Simulation summary

| formula | space group | case | experimental value | theory | remark | result |
|---|---|---|---|---|---|---|
| zinc-blende tantalum(IV) carbide | - | - | - | vdW-DF-C09 | - | density of states N(E) averaged over approximately EF ± 0.2 eV 0.361 states/eV per atom; average band velocity magnitude at EF 6.933 10⁵ m/s |
| CaCdAsI | Pmm2 | - | - | HSE06@PBE | - | calculated Eg^dir 2.050 eV |
| AlCu | #123 | uniaxially strained by -2.25% along [110] | unstrained AlCu (C2/m): volume 14.03 Å³/atom (diffraction) | DFT-PBE | - | V/N 13.4 Å³/atom |
| ZrSeTe | #187 | uniaxially strained by +2% along [11-20] | - | DFT-PBE | doubtful | density of states N(E) averaged over approximately EF ± 0.2 eV 0.382 states/eV per atom |
| In2Ga5P7 | #160 | uniaxially strained by +1.5% along [1-100] | - | PET-OMAD-S+D3(BJ) (machine-learned potential) | - | strain energy 1.627 meV per atom; uniaxial normal stress (compression negative) 1.600 GPa |
| Sc2BiO4I | #123 | - | - | MACE-MPA-0 (machine-learned potential) | - | isotropic shear modulus μ (Hill approximation) 28.46 GPa; aggregate Young's modulus Y (VRH) 76.75 GPa; c11 148.2 GPa; c12 75.19 GPa; c13 41.39 GPa; c33 150.3 GPa |
| GaBP2 | P-3m1 | - | - | DFT-PBEsol | - | V/N 14.2 Å³/atom |
| B2 TiRu | - | - | - | DFT-PBE | - | c44 87.24 GPa |